When Hf₂SeS₃ (space group R-3m) is calculated with r2SCAN+rVV10, the cell volume per atom is 23.7 A^3/atom.
When LiTaO3 (R3c) is measured, the volume is 10.56 Å³/atom (diffraction). When LiTaO₃ (space group Pnna) is calculated with r²SCAN, the cell volume per atom is 11.1 A^3/atom.
Experiment gives InO(OH) (Pmn21) a volume of 9.80 Å³/atom (diffraction). When InO(OH) (space group Cmc2₁) is calculated with r²SCAN, the cell volume per atom is 11.2 A^3/atom.
Measurements on Na2WO4 (Fd-3m) find a volume of 13.59 Å³/atom (298 K, diffraction). We ran r²SCAN on Na₂WO₄ (space group Fddd) and found that its cell volume per atom is 15.1 A^3/atom.
Experiment gives Cs2ZrCl6 (Fm-3m) a volume of 31.31 Å³/atom (diffraction). We ran r²SCAN on vacancy-ordered double perovskite Cs₂ZrCl₆ and found that its cell volume per atom is 32.2 A^3/atom.
When LuReC2 (space group P63/mmc) is calculated with r²SCAN, the cell volume per atom is 11.5 A^3/atom.
When LuRh₃B₂ (space group P6/mmm) is calculated with GGA-PBEsol, the cell volume per atom is 12.7 A^3/atom.
When LiTiON (space group Pmmn) is calculated with r²SCAN, the cell volume per atom is 11.1 A^3/atom.
We ran GGA-PBE on BaSbSe₂I (space group Cmcm) and found that its cell volume per atom is 36.0 A^3/atom.
We ran r²SCAN on CaLaBe₂Si₂ (space group P-3m1) and found that its cell volume per atom is 19.8 A^3/atom.
When RbCaBi (space group P4/nmm) is calculated with r2SCAN+rVV10, the cell volume per atom is 42.0 A^3/atom.
When AlB2-type AgB₂ is calculated with r²SCAN, the cell volume per atom is 10.7 A^3/atom.
In experiments on BN (F-43m), the volume is 5.91 Å³/atom (diffraction). We ran r²SCAN on BN (space group P-6m2) and found that its cell volume per atom is 9.3 A^3/atom.
We ran r2SCAN+rVV10 on CsHBr₂ (space group Immm) and found that its cell volume per atom is 37.2 A^3/atom.
We ran r²SCAN on Cu₂CdBr₄ (space group I-4) and found that its cell volume per atom is 27.3 A^3/atom.
When Pt2B (space group P-3m1) is calculated with r2SCAN+rVV10, the cell volume per atom is 13.0 A^3/atom.
When Cs₂Pb₂O₃ (space group R3m) is calculated with r²SCAN, the cell volume per atom is 29.6 A^3/atom.
We ran r2SCAN+rVV10 on NbReO₆ (space group I4) and found that its cell volume per atom is 13.6 A^3/atom.
We ran r²SCAN on CsBa(CO₃)F (space group P-6m2) and found that its cell volume per atom is 19.8 A^3/atom.
When NaIn₄Pb₃ (space group P-6m2) is calculated with r²SCAN, the cell volume per atom is 28.2 A^3/atom.
As measured, ZnTeO3 (Pbca) has a volume of 14.46 Å³/atom (diffraction). We ran r²SCAN on ZnTeO₃ (space group P2₁/c) and found that its cell volume per atom is 14.8 A^3/atom.
We ran r2SCAN+U on LaFeO₄ (space group I4₁/amd) and found that its cell volume per atom is 15.0 A^3/atom.
When NaSnI₃ (space group R3c) is calculated with r2SCAN+rVV10, the cell volume per atom is 39.0 A^3/atom.
When BaF (space group P4/nmm) is calculated with vdW-DF3-opt2, the cell volume per atom is 33.4 A^3/atom.